[DFT (PBE)] AuGaSn (No. 107): density of states within about 0.2 eV of the Fermi energy = 0.431 states/eV per atom, ⟨v_F⟩ = 10.64 10⁵ m/s
[DFT (PBEsol)] Ti2Si3C5 (No. 156), +1% uniaxial strain along [0001], other dimensions held (remark: without LO-TO splitting): top zone-centre optical mode = 836 cm^-1
[WC] HfSiO4 (No. 141): computed E_g^dir = 5.807 eV
[HSEsol] antiperovskite Fe3RhN, -0.5% biaxial strain in the (001) plane: total magnetic moment per atom = 2.00 μB/atom; vs measured: unstrained Fe3RhN (Pm-3m): saturation moment per atom 1.66 μB (powder, saturation magnetisation)